RbCdAuS2 (Pcca): theory against experiment

Volume. Experiment gives 27.03 Å³/atom (diffraction). Calculations give 26.62 Å³/atom with r²SCAN+rVV10, 27.72 Å³/atom with r²SCAN, 28.59 Å³/atom with HSE06, 26.72 Å³/atom with PBEsol, 27.63 Å³/atom with PET-MAD-S 1.6 (machine-learned potential) and 29.1 Å³/atom with PBE.